Calculated properties

We ran DFT (r2SCAN) on a Ga_{Ge} center (4-fold site) in RhLaGe3 (I4mm) (1 in 15) and found that its cell parameter a is 4.427 Å, its unit-cell parameter c is 10.11 Å, its average of the 4 shortest interatomic distances from the doping site is 2.605 Å and its relative variation of the volume per atom is -0.141 %.

We ran DFT-PBE on K4OI2 (I4/mmm) and found that its cell parameter a is 5.332 Å, its unit-cell parameter c is 17.65 Å, its ρ is 2.820 g/cm³, its mean distance to the closest neighbouring atom is 2.910 Å and its minimum nearest-neighbour distance is 2.590 Å.

We ran MACE-MPA-0 (machine-learned potential) on a Si_{Zr}× center in ZrCo2Si2 (I4/mmm) (25-atom cell, from the pure elements) and found that its ΔE_f is 3.8 eV.

When the (110) face of sodium carbide (NaC) (I4_1/acd) (9.6 Å film) is calculated with HSE06@PBE, the calculated E_gap is 4.6 eV.

When an ultrathin sheet of iron selenide (FeSe) (P4/nmm) (1 layer) is calculated with DFT-PBEsol (remark: doubtful), the density of states within about 0.2 eV of the Fermi energy is 0.723 states/eV per atom.

When a Ge_{Si} center in ThCr2Si2-type Ir2YSi2 (1 in 10) is calculated with DFT (r2SCAN), the substitutional energy is 0.8 eV.

We ran MACE-MPA-0 (machine-learned potential) on Mo3WTeS7 (Pm) (remark: doubtful: it includes the strain energy of another functional's geometry) and found that its formation energy referenced to the Pm phases of WMo3Te8 and WMo3S8 is -3.549 meV per atom.

When an ultrathin sheet of α-germanium selenide (2 layers) is calculated with HSE06@PBE, the ionization energy is 4.8 eV. Experiment gives GeSe (orthorhombic (GeS-type, Pnma)) an ionisation energy of 5.47 eV (photoemission).